Simulation summary

v2-sregTM gives NdBiSbO4I (space group I4/mmm) a net moment of 0.4 μB/atom. DFT (PBEsol) gives VNbBr6 (space group #225) a net moment of 0.2 μB/atom. DFT-LDA predicts that CoMn2TiO6 (space group R3) has a net moment of 0.4 μB/atom. vdW-DF-C09 gives Ni4AgCu (space group Amm2) a net moment of 0.3 μB/atom. r²SCAN+rVV10 gives Mn2Fe2Pt4Ni5 (space group Cm) a net moment of 1.5 μB/atom. As measured, Pt3Cr (Cu3Au type, Pm-3m) has a saturation moment per atom of 0.545 μB (0 K, ordered state). v2-sregTM predicts that Pt3Cr (space group #194) has a net moment of 0.6 μB/atom. When unstrained AlFe2B2 (orthorhombic AlFe2B2 type, Cmmm) is measured, the saturation moment per atom is 0.5 μB (powder, SQUID magnetometry). DFT (PBEsol) predicts that AlFe2B2 (space group #65) (+2.4% biaxial strain parallel to (001), zero out-of-plane strain) has a net moment of 0.5 μB/atom. BEEF-vdW gives PuNaKCl6 (space group #8) (biaxial ε∥ = +2%, (001) plane) a net moment of 0.4 μB/atom. DFT (PBEsol) predicts that Ag2MnTeO6 (space group R3) has a net moment of 0.3 μB/atom. r2SCAN meta-GGA gives Fe5Pt6Co (space group #65) a net moment of 1.7 μB/atom. r²SCAN+rVV10 predicts that NiNb3O8 (space group #8) has a net moment of 0.2 μB/atom. r2SCAN meta-GGA gives Al10WTi (space group #149) (biaxial ε∥ = +1.5%, (0001) plane) (remark: doubtful) a net moment of 0.1 μB/atom. PBEsol+U gives NiSr3O4 (space group #221) (remark: not the ground state) a net moment of 0.2 μB/atom. DFT (PBEsol) gives Co3P (space group #82) (lattice fixed to that of Mn3P) a net moment of 0.7 μB/atom. r2SCAN meta-GGA gives MnNbZn4 (space group F-43m) a net moment of 0.1 μB/atom. DFT-LDA gives Fe3Co5 (space group #65) a net moment of 2.0 μB/atom. r2SCAN meta-GGA gives kaliochalcite (KH3Cu2S2O10) a net moment of 0.1 μB/atom. r2SCAN meta-GGA predicts that Ag2Cu2O3 (space group I41/amd) (at 9 GPa) (remark: doubtful) has a net moment of 0.3 μB/atom. DFT-LDA predicts that Rh2VMn (space group #123) (remark: not the ground state) has a net moment of 0.4 μB/atom. mTASK gives SnMn2ZnO6 (space group #146) (ferromagnetic (0001) planes stacked antiferromagnetically) a net moment of 0.2 μB/atom. When GaPtU (P-62m) is measured, the saturation moment per atom is 0.4 μB (Fe2P type, polycrystal, 4.2 K, spontaneous moment). GAM predicts that GaPtU (space group #189) has a net moment of 0.9 μB/atom. r2SCAN meta-GGA gives Mn4Sc2SiGeC2 (space group #38) (sheared by +2.25% between the [100] and [001] axes) a net moment of 0.7 μB/atom. MS-PBEl predicts that VZrTiTe6 (space group #8) (biaxial ε∥ = -0.8%, (001) plane) has a net moment of 0.2 μB/atom. DFT (PBEsol) predicts that Rb3CrTe4 (space group I-43m) (-1% biaxial strain in the (001) plane) has a net moment of 0.1 μB/atom. r2SCAN meta-GGA predicts that Ni2FeTi (space group #139) (remark: doubtful) has a net moment of 0.6 μB/atom. DFT (PBEsol) gives PtNi3Pd8 (space group #1) (under uniaxial strain of -1.6% in the [100] direction) a net moment of 0.5 μB/atom. r2SCAN meta-GGA gives KNaMnH6 (space group P42/mmc) a net moment of 0.3 μB/atom. r2SCAN meta-GGA gives Ni2PtCo3FeMn (space group #10) a net moment of 1.7 μB/atom. DFT (PBEsol) predicts that Mn4Rh4CuIr3Si4 (space group P-43m) has a net moment of 1.1 μB/atom. MS-B86bl predicts that Ni4Co3Fe (space group #71) (lattice fixed to that of FePt3Ni4) has a net moment of 1.4 μB/atom. r2SCAN meta-GGA gives V3MnGa2C2 (space group P-3m1) (P-3m1 order with 17% unlike pairs) a net moment of 0.4 μB/atom. DFT (PBEsol) predicts that Co4HfSc3 (space group #47) (ferromagnetic order) has a net moment of 0.2 μB/atom.